cubic Laves phase CaIr2: calculated and measured properties

Lattice constant a: expt.: 7.545 Å (powder); 7.53 Å (MgCu2 type) | calculated: GGA-PBEsol 7.491 Å; GGA-PBE 7.582 Å; r²SCAN 7.527 Å
Band gap: expt.: 0 eV (a metal, no gap) | calculated: GGA-PBEsol 0.00 eV; HSE 0.00 eV; vdW-DF2 0.00 eV; rSCAN 0.00 eV; optB88-vdW 0.00 eV; WC 0.00 eV; TPSS 0.00 eV; vdW-DF-cx 0.00 eV; r²SCAN 0.00 eV; SCAN 0.00 eV; MS2 0.00 eV; PW91 0.00 eV; DFT-LDA 0.00 eV; GGA-PBE 0.00 eV